DFT results

Formula & Space group & Case & experiment & Method & Remark & Result \\
\hline
La$_{4}$AsTe$_{3}$ & Cmmm, no. 65 & - & - & PBEsol & - & cell parameter a 9.000 Å; cell length b 12.65 Å; unit cell dimension c 4.443 Å; density 6.653 g cm⁻³; average distance from each atom to its closest neighbor 3.094 Å \\
Ba2LaTaO6 & R-3 & - & - & HSE06 & - & cell parameter a 6.141 Å; unit cell dimension c 14.79 Å; density 7.120 g cm⁻³; average distance from each atom to its closest neighbor 2.179 Å \\
Sc$_{2}$Ag$_{3}$ & I4/mmm, no. 139 & - & - & r2SCAN & - & cell parameter a 3.503 Å; unit cell dimension c 15.61 Å; density 7.170 g cm⁻³; average distance from each atom to its closest neighbor 2.910 Å; mean interatomic distance between scandium and its 14 nearest neighbouring atoms 3.130 Å \\
ordered BBr$_{0.5}$I$_{2.5}$ & Pm, no. 6 & at 8 GPa & - & HSE06+D3 & - & cell parameter a 6.244 Å; cell length b 6.185 Å; unit cell dimension c 6.268 Å; density 5.813 g cm⁻³; average distance from each atom to its closest neighbor 2.028 Å; smallest first-neighbour distance of bromine 1.881 Å \\
SrAl$_{2}$C$_{2}$ & P-3m1, no. 164 & - & - & r2SCAN & - & cell parameter a 3.519 Å; unit cell dimension c 6.587 Å; density 3.894 g cm⁻³; average distance from each atom to its closest neighbor 2.237 Å; smallest first-neighbour distance of carbon 2.086 Å; longest center-to-vertex distance in the C coordination polyhedron 2.139 Å \\
MoFe$_{2}$ScN & P4/mmm, no. 123 & - & - & r2SCAN & - & cell parameter a 3.958 Å; unit cell dimension c 4.112 Å; density 6.873 g cm⁻³; average distance from each atom to its closest neighbor 2.158 Å \\
LiCuGa$_{2}$Se$_{2}$S$_{2}$ & C2, no. 5 & -2.4% biaxial strain in the (010) plane & - & HSE06 & - & cell parameter a 7.652 Å; cell length b 11.04 Å; unit cell dimension c 5.397 Å; density 4.375 g cm⁻³; average distance from each atom to its closest neighbor 2.334 Å; smallest first-neighbour distance of gallium 2.300 Å \\
Ga$_{4}$TiO$_{8}$ & C2/m, no. 12 & - & - & HSE06 & - & cell parameter a 12.25 Å; cell length b 3.022 Å; unit cell dimension c 9.484 Å; density 5.209 g cm⁻³; average distance from each atom to its closest neighbor 1.870 Å; conventional-cell β 124.4 deg \\
Ga$_{2}$AlAsSb$_{2}$ & P3m1, no. 156 & - & - & r2SCAN & - & cell parameter a 4.244 Å; unit cell dimension c 10.41 Å; density 4.961 g cm⁻³; average distance from each atom to its closest neighbor 2.558 Å; smallest first-neighbour distance of gallium 2.455 Å; longest center-to-vertex distance in the Ga coordination polyhedron 2.659 Å \\
ordered Sc$_{0.75}$Ga$_{0.25}$N & I4/mmm, no. 139 & at 5 GPa & - & r2SCAN & - & cell parameter a 4.436 Å; unit cell dimension c 8.782 Å; density 5.008 g cm⁻³; average distance from each atom to its closest neighbor 2.187 Å; smallest first-neighbour distance of nitrogen 2.164 Å; longest center-to-vertex distance in the N coordination polyhedron 2.227 Å \\
Mg3BN3 & P4/mmm & at 5 GPa & Mg3BN3 (tetragonal, high-pressure phase): density = 2.75 g/cm³ & r2SCAN & - & cell parameter a 3.038 Å; unit cell dimension c 7.758 Å; density 2.916 g cm⁻³; average distance from each atom to its closest neighbor 1.735 Å; smallest first-neighbour distance of magnesium 1.997 Å; longest center-to-vertex distance in the Mg coordination polyhedron 2.217 Å \\
MgSc$_{2}$N & P6$_{3}$/mmc, no. 194 & - & - & r2SCAN & - & cell parameter a 3.231 Å; unit cell dimension c 15.79 Å; density 2.983 g cm⁻³; average distance from each atom to its closest neighbor 2.474 Å \\
GaB$_{3}$As$_{4}$ & R3m, no. 160 & at 10 GPa & - & r2SCAN & - & cell parameter a 3.433 Å; unit cell dimension c 34.37 Å; density 5.705 g cm⁻³; average distance from each atom to its closest neighbor 2.064 Å; average nearest-neighbor distance at the 4-coordinate Ga site 2.284 Å \\
In$_{3}$AlPAs$_{3}$ & Pmm2, no. 25 & at 1 GPa & - & HSE06 & - & cell parameter a 4.175 Å; cell length b 4.189 Å; unit cell dimension c 11.83 Å; density 5.035 g cm⁻³; average distance from each atom to its closest neighbor 2.539 Å; smallest first-neighbour distance of phosphorus 2.421 Å \\
BaHBr2 & P2/m & - & - & r2SCAN & - & cell parameter a 5.462 Å; cell length b 5.502 Å; unit cell dimension c 7.765 Å; density 4.244 g cm⁻³; average distance from each atom to its closest neighbor 2.577 Å; conventional-cell β 90.62 deg \\
Pb3SnS4 & C2/m & +0.75% biaxial strain in the (001) plane & - & r2SCAN & - & cell parameter a 14.02 Å; cell length b 4.229 Å; unit cell dimension c 7.225 Å; density 6.831 g cm⁻³; average distance from each atom to its closest neighbor 2.946 Å; smallest first-neighbour distance of lead 2.962 Å \\
ordered Sn$_{0.125}$Si$_{0.875}$ & Amm2, no. 38 & - & - & r2SCAN & - & cell parameter a 3.943 Å; cell length b 7.896 Å; unit cell dimension c 11.17 Å; density 3.011 g cm⁻³; average distance from each atom to its closest neighbor 2.381 Å; smallest first-neighbour distance of silicon 2.334 Å \\
Al$_{4}$NPAs$_{2}$ & P-42m, no. 111 & - & - & HSE06 & - & cell parameter a 5.276 Å; unit cell dimension c 5.283 Å; density 3.418 g cm⁻³; average distance from each atom to its closest neighbor 2.150 Å; smallest first-neighbour distance of nitrogen 2.003 Å; longest center-to-vertex distance in the N coordination polyhedron 2.003 Å \\
FeNi$_{3}$B$_{2}$ & Fmm2, no. 42 & - & - & r2SCAN & not the ground state & cell parameter a 4.164 Å; cell length b 7.189 Å; unit cell dimension c 6.999 Å; density 8.038 g cm⁻³; average distance from each atom to its closest neighbor 2.119 Å \\
aluminium tetraoxycarbide & Cmc2$_{1}$, no. 36 & +2% uniaxial strain along [010] & Al4CO4 (Cmc21): a = 5.76, b = 8.537, c = 9.121 Å (diffraction, on the paper's own axes) & r2SCAN & - & cell parameter a 5.712 Å; cell length b 8.709 Å; unit cell dimension c 9.042 Å; density 2.716 g cm⁻³; average distance from each atom to its closest neighbor 1.803 Å; smallest first-neighbour distance of carbon 1.897 Å \\
magnesium carbodiimide & R-3m, no. 166 & at 4 GPa & MgCN2 (R-3m) at ambient pressure: a = 3.273, c = 14.128 Å (powder X-ray diffraction) & r2SCAN & - & cell parameter a 3.201 Å; unit cell dimension c 14.07 Å; density 2.566 g cm⁻³; average distance from each atom to its closest neighbor 1.457 Å; smallest first-neighbour distance of nitrogen 1.222 Å; longest center-to-vertex distance in the N coordination polyhedron 1.222 Å \\
Al$_{3}$PAsSb & P3m1, no. 156 & +1.6% biaxial strain in the (11-20) plane & - & r2SCAN & - & cell parameter a 4.120 Å; unit cell dimension c 10.20 Å; density 3.461 g cm⁻³; average distance from each atom to its closest neighbor 2.472 Å; smallest first-neighbour distance of phosphorus 2.395 Å; longest center-to-vertex distance in the P coordination polyhedron 2.492 Å \\
PtNi$_{5}$ & P-6m2, no. 187 & -0.75% biaxial strain in the (0001) plane & - & PBEsol & - & cell parameter a 2.546 Å; unit cell dimension c 12.18 Å; density 11.86 g cm⁻³; average distance from each atom to its closest neighbor 2.454 Å; smallest first-neighbour distance of platinum 2.546 Å; longest center-to-vertex distance in the Pt coordination polyhedron 2.649 Å \\
TlPF6 & R-3m & -0.8% biaxial strain in the (0001) plane & - & r2SCAN & doubtful: two programs disagree under PBEsol & cell parameter a 7.364 Å; smallest first-neighbour distance of thallium 2.950 Å \\